In experiments on Zn2V2O7 (C2/m), the volume is 12.71 Å³/atom (diffraction). α-zinc pyrovanadate was studied in PET-MAD-S 1.6 (machine-learned potential), where its atomic volume equals 13.1 Å³/atom.
Mg2SnSiN4 (Aem2) was studied in r2SCAN, where its energy relative to the I-42m ordering equals 19.12 meV per atom.